Calculated properties

We ran HSE on Mg$_{4}$TaO$_{5}$ (No. 87) and found that its volume per atom is 9.9 Å^3/atom.

When Sr$_{2}$ScNbO$_{6}$ (No. 148) is calculated with GGA-PBEsol, the volume per atom is 12.9 Å^3/atom.

We ran SCAN on ordered Sn$_{0.25}$Si$_{0.25}$Ge$_{0.5}$ (No. 115) (biaxial ε$_{∥}$ = -1.5%, (001) plane) and found that its volume per atom is 24.3 Å^3/atom.

When Sr$_{2}$CrNbO$_{6}$ (No. 12) (under 4 GPa pressure) is calculated with r²SCAN (remark: not the ground state), the volume per atom is 12.0 Å^3/atom.

We ran GGA-PBEsol on zinc-blende BeS (F-43m) and found that its volume per atom is 14.2 Å^3/atom.

We ran GGA-PBEsol on Ba$_{2}$NiSbO$_{6}$ (No. 225) and found that its volume per atom is 12.7 Å^3/atom.

We ran MS-PBEl on Te (Pm-3m) (at 1.5 GPa) and found that its volume per atom is 30.9 Å^3/atom. In the lab, Te (P3121) at ambient pressure shows a volume of 33.99 Å³/atom (diffraction).

We ran optB86b-vdW on ordered Sr$_{0.5}$Ca$_{0.5}$SnTe$_{2}$ (No. 10) and found that its volume per atom is 33.7 Å^3/atom.

When BAl$_{4}$Sb$_{3}$As$_{2}$ (No. 160) is calculated with HSE, the volume per atom is 24.9 Å^3/atom.

We ran OFR2 on La4O (Pm-3m) and found that its volume per atom is 27.1 Å^3/atom.

We ran Stillinger-Weber (force field) on Zn3S2Se (R3m) (+1.5% biaxial strain in the (0001) plane) and found that its volume per atom is 21.2 Å^3/atom.

When Ag$_{2}$Cu$_{2}$BiSb (No. 115) is calculated with HSE, the volume per atom is 20.5 Å^3/atom.

When HfZrTa4 (F-43m) is calculated with GGA-PBEsol, the volume per atom is 19.5 Å^3/atom.

When LiInSSe (I212121) is calculated with r²SCAN, the volume per atom is 24.5 Å^3/atom.

When TiPtGa (P63/mmc) is calculated with r2SCAN+SOC, the volume per atom is 15.2 Å^3/atom.

We ran r2SCAN+D3(BJ) on montroydite (HgO) (biaxial ε$_{∥}$ = -2%, (001) plane) and found that its volume per atom is 16.0 Å^3/atom. When unstrained HgO (Pnma) is measured, the volume is 16.07 Å³/atom (diffraction).

We ran PET-MAD-S 1.6+D3(BJ) (machine-learned potential) on InGaSe2 (P3m1) and found that its volume per atom is 26.8 Å^3/atom.

When BaBi2O6 (P-31m) is calculated with PET-OMAD-S (machine-learned potential), the volume per atom is 17.4 Å^3/atom.

We ran r²SCAN on RbPN$_{2}$ (No. 140) and found that its volume per atom is 20.8 Å^3/atom.

When TiSe$_{2}$ (No. 160) is calculated with HSE06+D3(BJ), the volume per atom is 20.6 Å^3/atom. When TiSe2 (P-3m1) is measured, the volume is 21.60 Å³/atom (diffraction).

We ran HISS+SOC on InAl3P2SbAs (Amm2) (at 1.5 GPa) and found that its volume per atom is 23.6 Å^3/atom.

We ran rVV10 on Zn$_{2}$Al$_{2}$Se$_{3}$Te$_{2}$ (No. 164) and found that its volume per atom is 26.3 Å^3/atom.

When Y$_{2}$Ir$_{2}$Li (No. 71) is calculated with GGA-PBEsol, the volume per atom is 19.3 Å^3/atom.

When ZrCo$_{2}$In (No. 71) is calculated with r2SCAN+rVV10, the volume per atom is 15.1 Å^3/atom.

When ordered Rb$_{2}$NaP$_{0.5}$As$_{0.5}$ (No. 187) is calculated with HSE, the volume per atom is 35.3 Å^3/atom.

We ran r2SCAN+SOC on BaSrSnS$_{4}$ (No. 40) and found that its volume per atom is 29.0 Å^3/atom.

When InHgBi2As2 (Pm) is calculated with r2SCAN+SOC, the volume per atom is 27.2 Å^3/atom.

We ran r2SCAN+SOC on Ca$_{3}$Zn$_{3}$BiAs$_{2}$H$_{3}$ (No. 146) and found that its volume per atom is 18.2 Å^3/atom.

When YTeF (No. 63) is calculated with HISS, the volume per atom is 24.8 Å^3/atom.

We ran PET-OMAD-S (machine-learned potential) on Pt5AuIn2 (I4/mmm) and found that its volume per atom is 16.1 Å^3/atom.

We ran GGA-PBEsol on ordered GeSe$_{0.25}$Te$_{0.75}$ (No. 123) and found that its volume per atom is 24.8 Å^3/atom.

We ran GGA-PBEsol on GaB$_{4}$N$_{3}$P$_{2}$ (No. 8) and found that its volume per atom is 9.2 Å^3/atom.